Computed values

ZrSn4S10 (zirconium tin sulfide) (P-3m1), ε_biax = -1.6% in the (0001) plane by HSE06@PBE => theoretical band gap 1.81 eV
Ni2HgSn (P-3m1) by DFT-PBE => volume 18.0 Å³/atom
InAl2P3 (P3m1) by DFT-r2SCAN => volume 22.1 Å³/atom
Ta (Im-3m), at p = 20 GPa by PET-OMAD-S (machine-learned potential) => volume 16.1 Å³/atom; vs experiment: Ta (Im-3m) at ambient pressure: volume 18.06 Å³/atom (diffraction)